Computed values

Formula	Space group	Case	Theory	Remark	Result	observed
defect chalcopyrite HgGa2Se4	-	S at the Se position, 1 out of 20	r2SCAN	-	lattice constant a 5.798 Å; lattice constant c 10.82 Å; mean distance from the doped site to its 3 nearest neighbours 2.400 Å; change in volume per atom -0.637 %	-
B2 FeCo	Pm-3m	-	PBEsol	-	volume 11.0 Å³ per atom	volume 11.66 Å³/atom (diffraction)
rhombohedral AgBiS2	R-3m, no. 166	(11-20) surface, 4.0 Å thick layer	PBE	-	mean distance to the nearest neighbour 2.441 Å; distance between the film's outermost nuclei 2.056 Å; shortest distance between two atoms 2.404 Å	-
monoclinic HfSSe	C2/m, no. 12	isolated sheet, 1 monolayer	r2SCAN+rVV10	-	hole mass (harmonic mean over directions) 0.225 m_e	-
monoclinic ordered W0.5Mo0.5Si2	C2/m, no. 12	(1 0 0) surface, 15.6 Å thick layer	PBE	-	density of states within about 0.2 eV of the Fermi level 0.301 states/eV per atom	-
cubic Pa3Sb4	I-43d, no. 220	Hf at the Pa position, 1 out of 12	r2SCAN	-	lattice constant a 9.111 Å; mean distance from the doped site to its 8 nearest neighbours 3.091 Å; change in volume per atom -1.067 %	-
L12 Ni3Fe	-	(1 1 1) surface, 10.2 Å thick layer	WC	doubtful: it includes the strain energy of another functional's geometry	surface energy 2.35 J/m²	-
zinc blende GaAs	-	(1 1 0) surface, 8.0 Å thick layer	PBEsol	-	electron affinity 4.05 eV	electron affinity 4.07 eV (single crystal, (110) face, photoelectric threshold minus gap)
tetragonal Fe2B	-	(1 0 1) surface, 6.4 Å thick layer	LDA	doubtful: it includes the strain energy of another functional's geometry	surface energy 3.41 J/m²	-
orthorhombic Sc4AlInN6	Cmmm, no. 65	-	PBE	-	volume 11.3 Å³ per atom	-
monoclinic MgZn2O3	Cm, no. 8	Y at the Mg position, 1 out of 6	PET-OMat-S (machine-learned potential)	-	substitution energy -0.92 eV	-
rhombohedral NaBiS2	R-3m, no. 166	-	HSE06@PBE	-	computed band gap 2.09 eV	NaBiS2 (alloy, Fm-3m): band gap 1.4 eV (nanostructure, optical absorption)